Calculated properties

## NiPt₃W, (010)-oriented film, with a thickness of about 14 Å, orientation given in the ordered crystal's own axes
HSE06 results
density of states N(E) averaged over approximately EF ± 0.2 eV: 0.568 states/eV per atom

## SnGe7 [R3], neutral Ge vacancy (site 2 of 3), 32-atom cell
HSE06 results
density of states N(E) averaged over approximately EF ± 0.4 eV: 0.200 states/eV per atom

## BiAsSe₃, neutral As on the Se site (next to 3 As and 3 Bi) in a sheet, cell size N_atoms = 45
WC results
remark: doubtful
E_vac − EF: 5.51 eV

## Nb₂HfK₃O₉ [P-3m1, trigonal], neutral Nb self-interstitial, cell size N_atoms = 30
rMS-RPBEl results
density of states N(E) averaged over approximately EF ± 0.4 eV: 0.219 states/eV per atom

## PdPt₃Ca₂Ge₄ [C222, orthorhombic], Sb on the Ge site (site 2 of 3), 1 out of 12
r²SCAN results
density of states N(E) averaged over approximately EF ± 0.4 eV: 0.436 states/eV per atom

## InZr₃N [Cmcm, orthorhombic], O on the N site, 1 out of 6
r²SCAN results
a-axis lattice constant: 3.389 Å
lattice constant b: 11.86 Å
c-axis length: 9.210 Å
average of the 6 shortest interatomic distances from the doping site: 2.306 Å
volumetric strain based on volume per atom: -0.209 %

## rock-salt PbTe
SCAN+rVV10 results
cell volume per atom: 33.8 Å³ per atom
observed: volume 33.36 Å³/atom (120 K, diffraction)

## Zn₂RbBO₃Cl₂ [R32, rhombohedral]
r²SCAN results
calculated widest DOS gap near the Fermi level EF: 4.368 eV
calculated occupied-unoccupied gap: 4.368 eV
observed: optical gap 6.25 eV (UV absorption edge)

## TaPtSe3Te [Cm]
r2SCAN+D3(BJ) results
calculated VBM–CBM gap: 0.00 eV

## Ni₂Cu₃La [P6/mmm, hexagonal]
PBEsol results
cell volume per atom: 14.4 Å³ per atom

## SnHf₃O₈ [P-43m, cubic]
TM results
E_form: -3.16 eV/atom

## PdCo [P-3m1, trigonal], (10-10)-oriented surface, 6.8 Å thick
MEAM (force field) results
surface energy: 1.89 J m⁻²

## Al₂MoW [P4mm, tetragonal]
LDA results
density of states N(E) averaged over approximately EF ± 0.4 eV: 0.533 states/eV per atom

## KV3Sb5 [P6/mmm], Si substituting for Sb (3-fold site), 1 in 15
PBEsol results
density of states N(E) averaged over approximately EF ± 0.4 eV: 0.573 states/eV per atom

## Pt₉Zr₂Y [P4/mmm, tetragonal], neutral Pt vacancy (site 1 of 4), cell size N_atoms = 24
r²SCAN results
density of states N(E) averaged over approximately EF ± 0.4 eV: 0.343 states/eV per atom

## Sc₃GeTe₂ [Fddd, orthorhombic], (001)-oriented surface, 12.0 Å thick
r2SCAN+SOC results
remark: doubtful: it includes the strain energy of another functional's geometry
surface energy: 1.40 J m⁻²

## Cu₄RhTi [F-43m, cubic], Hf on the Ti site, 1 out of 4
AM05 results
density of states N(E) averaged over approximately EF ± 0.4 eV: 0.637 states/eV per atom

## SnGeS2Se2 [Cm]
HSE06+D3 results
calculated direct gap Eg,dir: 1.275 eV

## Ir3Cu [P4/mmm], Rh substituting for Ir (next to 12 Ir), 16.7% Rh
PBEsol+DMFT results
largest paramagnetic-state d-shell local moment at long times: 0.089 Bohr magnetons
largest instantaneous d-shell magnetic moment: 1.302 Bohr magnetons

## BaSc2ZrO6 [Pmn21]
r²SCAN results
a-axis lattice constant: 7.959 Å
lattice constant b: 5.817 Å
c-axis length: 5.588 Å

## Nb₃ZrC₃ [R3m, rhombohedral], neutral Nb vacancy (site 3 of 3), cell size N_atoms = 28
HSE06 results
density of states N(E) averaged over approximately EF ± 0.4 eV: 0.410 states/eV per atom

## Ru₂SrO₆ [P-31m, trigonal], Cl on the O site, 1 out of 18
PBEsol results
M_tot per cell: 1 Bohr magnetons
largest on-site spin moment: 0.215 Bohr magnetons

## In₆MgCa₂, (10-10)-oriented film, roughly 11 angstroms thick, using the ordered phase's crystallographic axes, outermost indium atoms replaced by thallium
LDA results
E_vac − EF: 3.71 eV

## Sc₂N [P6₃mc, hexagonal], (11-20)-oriented surface, 8.0 Å thick
r2SCAN+D3(BJ) results
density of states N(E) averaged over approximately EF ± 0.2 eV: 0.896 states/eV per atom

## La3Au3Sb4 [I-43d], Zn substituting for Au, 1 in 12
r²SCAN results
a-axis lattice constant: 10.21 Å
average of the 8 shortest interatomic distances from the doping site: 2.973 Å
volumetric strain based on volume per atom: -0.195 %

## AuY₆Se₅ [C2/m, monoclinic], P on the Se site (site 3 of 3), x_P = 6.67%
PBEsol results
density of states N(E) averaged over approximately EF ± 0.4 eV: 0.403 states/eV per atom

## AuAg4, (10-11) film, about 10 Å thick ({733} on the underlying cubic axes)
WC results
density of states N(E) averaged over approximately EF ± 0.2 eV: 0.248 states/eV per atom

## Sn₂Au₃Pd₄ [C2/m, monoclinic], (010)-oriented surface, 4.1 Å thick
r2SCAN+D3(BJ) results
remark: doubtful: it includes the strain energy of another functional's geometry
surface energy: 1.45 J m⁻²

## GaAuCa₂ [Fm-3m, cubic], neutral He at an interstitial site, cell size N_atoms = 32
PBEsol results
density of states N(E) averaged over approximately EF ± 0.4 eV: 0.561 states/eV per atom

## wolframite InTaO4 [P2/c], Zn substituting for Ta, 1 in 4
r²SCAN results
a-axis lattice constant: 4.802 Å
lattice constant b: 5.835 Å
c-axis length: 5.196 Å
average of the 6 shortest interatomic distances from the doping site: 2.037 Å
volumetric strain based on volume per atom: 0.354 %

## Sn₆Ge₅Si [P3m1, trigonal]
r²SCAN results
density of states N(E) averaged over approximately EF ± 0.4 eV: 0.155 states/eV per atom

## CaC6 [R-3m], Zr substituting for Ca, 1 in 8
HSE06 results
remark: doubtful
energy of substitution: 1.02 eV